ScGaBr6 in Fm-3m by LDA => calculated smallest direct gap 0.180 eV
LiBa4Bi3O12 in Im-3m, +1% uniaxial strain along [111] by HSE06 => volume 15.3 Å³ per atom
Ba3V2O8 in R-3m, -2% biaxial strain in the (0001) plane by GGA-PBEsol => mean electron effective mass 1.98 electron masses
Pb₂Sb₂Te₃S₂ in Cm by HSE06 => calculated smallest direct gap 0.572 eV
KInI₃ in R3 by HSE06 => calculated smallest direct gap 1.862 eV, hole mass (harmonic mean over directions) 0.783 m_e
YGaH6 in Fm-3m by SevenNet-0 (machine-learned potential) => longitudinal speed of sound in a polycrystal 4.523 km/s, transverse speed of sound in a polycrystal 2.599 km/s, elastic Debye temperature 358.2 K
Hf₃SiO in Cmcm by r²SCAN => density of states within about 0.2 eV of the Fermi level 0.257 states/eV per atom
Hf₃Sn₂ in P4/mbm by SevenNet-l3i5 (machine-learned potential) => formation energy -0.31 eV per atom
Si-V, starting from the Cmcm structure by GFN1-xTB (tight binding) => volume 16.6 Å³ per atom [lab value: Si (Fd-3m): volume = 20.02 Å³/atom (300 K, diffraction)]
TaVPd in P4mm, P = 1.5 GPa by SG4 => volume 15.0 Å³ per atom
TaNbCN in P-1 by r²SCAN => lattice constant a 3.149 Å, lattice constant b 5.450 Å, lattice constant c 5.467 Å, density 11.26 g/cm³, mean distance to the nearest neighbour 2.189 Å
YI₃ in P6₃/m by GGA-PBEsol => volume 40.6 Å³ per atom [lab value: YI3 (R-3): volume = 42.23 Å³/atom (293 K, diffraction)]
ordered RhPdSb₀.₅As₀.₅ in P4mm by HSE06 => density of states within about 0.2 eV of the Fermi level 0.123 states/eV per atom
NbCo4Pt in F-43m, +1.5% biaxial strain in the (001) plane by GGA-PBEsol => energy relative to the unstrained cell 5.860 meV/atom, mean in-plane stress, positive in tension 5.210 GPa
Pr₂SeH₄ in R-3m by GGA-PBEsol => density of states within about 0.2 eV of the Fermi level 1.984 states/eV per atom, spin polarisation near the Fermi level 100 %, largest spin moment on one atom 1.856 μB
TiMnCoSn in F-43m by WC => density of states within about 0.2 eV of the Fermi level 0.308 states/eV per atom, mean Fermi velocity 1.500 10⁵ m/s
WPt₄Ag₃ in I4/mmm by r²SCAN+rVV10 => formation energy -0.02 eV per atom
Sb₄SeS₂ in R-3m by LDA => elastic constant C44 41.68 GPa, Poisson's ratio (Hill average) 0.268
C24H15F6O8BiS8 in P-1 by r²SCAN+rVV10 => mean electron effective mass 2.37 electron masses
ε-Cu₃Sn in Pmmn by MACE-MPA-0 (machine-learned potential) => formation energy 0.00 eV per atom [lab value: formation enthalpy = -32.8 kJ/mol (orthorhombic Cu3Ti type)]
CsNa₂P in Fm-3m by PET-OMat-S (machine-learned potential) (remark: without LO-TO splitting) => highest zone-center phonon frequency 139 cm⁻¹
MoNi4 in I4/m, +1% biaxial strain in the (110) plane by r²SCAN => calculated band gap 0.00 eV [lab value: unstrained MoNi4 (I4/m): band gap = 0 eV (metallic, no gap)]
HfNb5MoN7 in I4mm by MACE-MPA-0 (machine-learned potential) (remark: without LO-TO splitting) => highest zone-center phonon frequency 553 cm⁻¹
Hg₇Se₆Te in R3m, P = 1 GPa by Stillinger-Weber (force field) => volume 28.3 Å³ per atom